crystal, symmetry, measured, method, result
orthorhombic Bi2WO6, "Pca21, no. 29", "volume = 13.53 Å³/atom (296 K, diffraction)", r²SCAN0, volume 13.7 Å³ per atom
monoclinic K2WO4, "C2/m, no. 12", -, SCAN, calculated least direct gap 5.40 eV
B1 BaO, -, "bulk modulus = 74.06 GPa (298 K, isothermal)", "r²SCAN, Reuss's bound at 300 K", bulk modulus 72 GPa
CaC2-type KO2, -, -, r²SCAN, magnetic moment 0.33 μB per atom